{"compound": "Li3Ge2", "space_group": "P4/mbm", "method": "PET-OMat-S (machine-learned potential)", "cell volume per atom [Å³ per atom]": 17}
{"compound": "InGaN2", "space_group": "P3m1", "system": "at 6 GPa", "method": "PBEsol", "unit-cell parameter a [Å]": 3.308, "c lattice constant [Å]": 5.438, "ρ_calc [g/cm3]": 6.849, "average nearest-neighbor distance ⟨dNN⟩ [Å]": 1.970}
{"compound": "TaNi3Cu3Ga", "space_group": "Pmmm", "method": "MACE-MPA-0 (machine-learned potential)", "remark": "without LO-TO splitting", "ω_max(Γ) [cm^-1]": 226}
{"compound": "SbVC2", "system": "2D slab", "method": "optB88-vdW", "frequency of the lowest Γ-point optical mode (negative values denote imaginary frequencies) [cm^-1]": 103.2}
{"compound": "Al3O4", "space_group": "Imma", "system": "at 6 GPa", "method": "r²SCAN", "cell volume per atom [Å³ per atom]": 9}
{"compound": "hafnium(IV) silicate", "space_group": "P-42_1m", "system": "at 2.5 GPa", "method": "GLLB-SC", "directionally averaged hole effective mass (harmonic mean) [m_e]": 2.245}
{"compound": "AuAlTeSe", "space_group": "P4/nmm", "system": "-1.5% biaxial strain in the (001) plane", "method": "r²SCAN", "DOS within ~0.2 eV of EF [states/eV per atom]": 0.200}
{"compound": "Mo4S4SeTe3", "space_group": "Pm", "system": "+1% biaxial strain in the (001) plane", "method": "r²SCAN+D3(BJ)", "cell volume per atom [Å³ per atom]": 22}
{"compound": "V3AlC2", "space_group": "P63/mmc", "method": "r²SCAN", "cell volume per atom [Å³ per atom]": 11}
{"compound": "RuNiBi2", "space_group": "P-3m1", "system": "+0.8% biaxial strain in the (0001) plane", "method": "MACE-MPA-0 (machine-learned potential)", "cell volume per atom [Å³ per atom]": 20}
{"compound": "VCoSi", "space_group": "F-43m", "method": "PBE", "CBM effective mass [m_e]": 0.35}
{"compound": "HfZrO4", "space_group": "Cmmm", "method": "LAK", "calculated energy band gap [eV]": 4.3}
{"compound": "Ti2W3Cu", "space_group": "C2", "method": "r²SCAN", "cell volume per atom [Å³ per atom]": 15}
{"compound": "LuScMn2O6", "space_group": "P-3m1", "method": "PBEsol", "remark": "doubtful", "spin polarisation in the vicinity of the Fermi level [%]": -22.87}
{"compound": "InScS3", "system": "2D slab", "method": "PBEsol", "EA [eV]": 5.9}
{"compound": "sodium bismuth disulfide", "space_group": "R-3m", "measured": "NaBiS2 (alloy, Fm-3m): band gap = 1.4 eV (nanostructure, optical absorption)", "method": "revPBE", "calculated direct band gap [eV]": 1.669}
{"compound": "Mn3Fe3Ga2", "space_group": "Amm2", "system": "+3% biaxial strain in the (010) plane", "method": "PBEsol", "unit-cell parameter a [Å]": 4.206, "unit-cell edge length b [Å]": 4.946, "c lattice constant [Å]": 9.097, "ρ_calc [g/cm3]": 8.278, "average nearest-neighbor distance ⟨dNN⟩ [Å]": 2.419, "shortest Mn–neighbor distance in the first coordination shell [Å]": 2.356}
{"compound": "SnSiGe2", "space_group": "P3m1", "method": "LDA", "cell volume per atom [Å³ per atom]": 24}
{"compound": "Cd3BN3", "space_group": "P4/mmm", "system": "+2% uniaxial strain along [100], other dimensions held", "method": "WC", "DOS within ~0.2 eV of EF [states/eV per atom]": 0.086, "elastic strain energy [meV per atom]": 3.287, "uniaxial stress σ (positive in tension) [GPa]": 3.953}
{"compound": "ScTaO4", "space_group": "I41/a", "system": "+3.38% shear strain between [110] and [001]", "method": "PBE", "remark": "doubtful", "CBM effective mass [m_e]": 2.15}
{"compound": "GePb4C5", "space_group": "R3m", "method": "PET-OMAD-S (machine-learned potential)", "formation enthalpy [eV atom⁻¹]": 1.1}
{"compound": "21R-SiC", "space_group": "R3m", "system": "+1.5% uniaxial strain along [1-100], other dimensions held", "measured": "unstrained SiC (α, wurtzite, P63mc): electron mass = 0.6 m_e", "method": "PBEsol", "CBM effective mass [m_e]": 0.43}
{"compound": "zinc tin nitride", "space_group": "P-6m2", "method": "PET-OMAD-S (machine-learned potential)", "cell volume per atom [Å³ per atom]": 13}
{"compound": "NiCu3", "space_group": "C2/m", "system": "+2.25% biaxial strain in the (001) plane", "method": "EAM (force field)", "cell volume per atom [Å³ per atom]": 12}